{"compound": "MoSiSe3", "space_group": "P-1", "method": "r2SCAN+rVV10", "density [g/cm3]": 5.34, "energy relative to competing phases [meV/atom]": 145, "atomization energy per atom [eV atom⁻¹]": 4.27}
{"compound": "SrGe(BO3)2", "space_group": "P21/c", "method": "r2SCAN", "total magnetic moment per atom [μB per atom]": 0.00}
{"compound": "TiCr2Si6", "space_group": "C222", "method": "PBE", "volume per atom [A^3/atom]": 12.7}
{"compound": "AgAuSe", "space_group": "Pbcm", "method": "HSE06", "calculated band gap [eV]": 1.44}
{"compound": "Tl3CoCl5", "space_group": "P2221", "method": "r2SCAN+U+rVV10", "maximum magnetic moment on an individual atom [Bohr magnetons]": 2.57, "magnetization [T]": 0.00, "lowest energy among non-FM spin configurations, referenced to FM [meV per magnetic atom]": -13}
{"compound": "Ba2SbTe", "space_group": "P21/m", "system": "nonmagnetic calculation", "method": "r2SCAN", "density [g/cm3]": 5.15, "atomization energy per atom [eV atom⁻¹]": 3.86}
{"compound": "CaCo3B2", "space_group": "P6/mmm", "method": "r2SCAN", "shear modulus of elasticity [GPa]": 130, "elastic modulus [GPa]": 320}
{"compound": "Hf2S", "space_group": "P63/mmc", "experiment": "density = 11 g/cm³ (x-ray)", "method": "r2SCAN+rVV10", "density [g/cm3]": 11.22, "energy relative to competing phases [meV/atom]": -39, "atomization energy per atom [eV atom⁻¹]": 6.68, "density of states at the Fermi energy [per eV per atom]": 0.37}
{"compound": "MgF2", "space_group": "I4/m", "experiment": "MgF2 (P42/mnm): band gap = 12.2 eV", "method": "r2SCAN", "calculated E_g^dir [eV]": 8.28}
{"compound": "BeBr2", "space_group": "Pca21", "experiment": "BeBr2 (Ibam): volume = 26.77 Å³/atom (diffraction)", "method": "HSE06+D3", "volume per atom [A^3/atom]": 24.4}
{"compound": "NaGeP", "space_group": "P63mc", "method": "r2SCAN", "total magnetic moment per atom [μB per atom]": 0.00}
{"compound": "ZrNiP", "space_group": "P63/mmc", "system": "(10-12) surface, no spin", "method": "r2SCAN", "surface energy [J/m2]": 1.85}
{"compound": "Cd(OCN)2", "space_group": "C2/m", "method": "r2SCAN+rVV10", "volume per atom [A^3/atom]": 13.8}
{"compound": "PbPt2O4", "space_group": "P-1", "method": "r2SCAN", "total magnetic moment per atom [μB per atom]": 0.00}
{"compound": "Cs4P2O7", "space_group": "C2/m", "method": "G0W0 with the Bethe-Salpeter equation (from r2SCAN)", "calculated optical energy gap from BSE on top of G0W0 [eV]": 6.83, "G0W0-BSE energy of the first direct exciton [eV]": 6.83, "calculated binding energy of the exciton associated with the optical gap [eV]": 0.87}
{"compound": "MnPd2F6", "space_group": "P42/mnm", "method": "r2SCAN+U", "energy relative to competing phases [meV/atom]": 11}
{"compound": "CoMnS2", "space_group": "Pmn21", "method": "r2SCAN", "maximum magnetic moment on an individual atom [Bohr magnetons]": 4.06, "magnetization [T]": 0.00, "lowest energy among non-FM spin configurations, referenced to FM [meV per magnetic atom]": -230}
{"compound": "Li2VF6", "space_group": "P42/mnm", "system": "metal: Li", "method": "r2SCAN+U", "reduction limit V_red (vs. Li) [V]": 3.68, "Li capacity of the first reduction step [mAh/g]": 150, "oxidation potential vs. Li metal [V]": 4.76, "gravimetric capacity from lithium released in the initial oxidation step [mAh/g]": 150}
{"compound": "Na2LiAs", "space_group": "P63/mmc", "method": "PBE", "formation energy [eV atom⁻¹]": -0.52}
{"compound": "Sc3Be2Si4", "space_group": "P-62m", "method": "r2SCAN", "total magnetic moment per atom [μB per atom]": 0.00}
{"compound": "TiRu3Sn2", "space_group": "P-3m1", "method": "r2SCAN", "volume per atom [A^3/atom]": 15.7}
{"compound": "IrSi3As3", "space_group": "Cm", "method": "r2SCAN+rVV10", "shear modulus of elasticity [GPa]": 85, "elastic modulus [GPa]": 207}
{"compound": "PbVO(BO3)", "space_group": "Pnma", "method": "r2SCAN", "remark": "the magnetic order is undecided", "total magnetic moment per atom [μB per atom]": 0.00}
{"compound": "TmCu4Au", "space_group": "F-43m", "method": "r2SCAN", "density [g/cm3]": 11.96, "energy relative to competing phases [meV/atom]": -25, "density of states at the Fermi energy [per eV per atom]": 0.54}
{"compound": "Na2CrAs", "space_group": "Cmcm", "method": "r2SCAN", "density [g/cm3]": 3.15, "atomization energy per atom [eV atom⁻¹]": 2.42}
{"compound": "YNiPt2", "space_group": "Cmcm", "method": "r2SCAN", "density [g/cm3]": 13.16, "energy relative to competing phases [meV/atom]": 122, "atomization energy per atom [eV atom⁻¹]": 5.82, "density of states at the Fermi energy [per eV per atom]": 0.63}
{"compound": "Li3Cd", "space_group": "Pm-3m", "method": "r2SCAN", "total magnetic moment per atom [μB per atom]": 0.00}
{"compound": "Bi2UO6", "space_group": "P-3m1", "method": "r2SCAN+rVV10", "compression modulus [GPa]": 152}
{"compound": "ZrI2Cl", "space_group": "Pmm2", "method": "r2SCAN+rVV10", "calculated band gap [eV]": 0.00}
{"compound": "Bi2O2S", "space_group": "Pnnm", "method": "PBE", "calculated band gap [eV]": 0.89}
{"compound": "Ti2AsO", "space_group": "P63/mmc", "method": "PBE", "density [g/cm3]": 5.89, "energy relative to competing phases [meV/atom]": 197, "atomization energy per atom [eV atom⁻¹]": 5.71, "density of states at the Fermi energy [per eV per atom]": 0.55}
{"compound": "RuP3", "space_group": "P-1", "method": "HSE06", "calculated band gap [eV]": 1.93}